PBEsol gives NiCuAl3 in P3m1 a cell volume per atom of 14 Å^3/atom.
SCAN gives In2Ga4P3As3 in Cm a cell volume per atom of 23 Å^3/atom.
SevenNet-l3i5 (machine-learned potential) predicts that Li2PdO2 in Immm has a cell volume per atom of 11 Å^3/atom. Experimentally, it has a volume of 10.41 Å³/atom (diffraction).
SevenNet-0+D3(BJ) (machine-learned potential) predicts that CdGeBr6 in R3 has a cell volume per atom of 31 Å^3/atom.
PBE gives MnCoBi2Sb2 in Pm a cell volume per atom of 23 Å^3/atom.
SevenNet-0 (machine-learned potential) gives CaAl2 in I41/amd a cell volume per atom of 21 Å^3/atom. Experiment gives CaAl2 (Fd-3m) a volume of 21.49 Å³/atom (diffraction).
PBEsol predicts that Rb2SbCl6 in Fm-3m has a cell volume per atom of 28 Å^3/atom. Experimentally, it has a volume of 28.96 Å³/atom (293 K, diffraction).
rigid-ion Morse (force field) gives MgZnO2 in Cmmm a cell volume per atom of 12 Å^3/atom.
SevenNet-0 (machine-learned potential) gives HfNbC2 in R-3m a cell volume per atom of 12 Å^3/atom.
MEAM (force field) predicts that MoSi2-type Ti2Pd (remark: doubtful: it relaxed to a cell whose proportions differ from the given one's by over 8%) has a cell volume per atom of 16 Å^3/atom. Experimentally, it has a volume of 16.00 Å³/atom (diffraction).
PBE predicts that Ti4CN in C2/m has a cell volume per atom of 13 Å^3/atom.
PBEsol gives TaP2 in C2/m a cell volume per atom of 16 Å^3/atom.
PET-MAD-S 1.6 (machine-learned potential) predicts that Al5P3Sb2 in R3m has a cell volume per atom of 24 Å^3/atom.
PBEsol predicts that MoGeSi in I4mm has a cell volume per atom of 14 Å^3/atom.
PET-MAD-S 1.6 (machine-learned potential) predicts that PbSnS2 in R-3m has a cell volume per atom of 26 Å^3/atom.
PBEsol predicts that CdAs2O6 in P-31m has a cell volume per atom of 11 Å^3/atom. In the lab, it shows a volume of 10.91 Å³/atom (293 K, diffraction).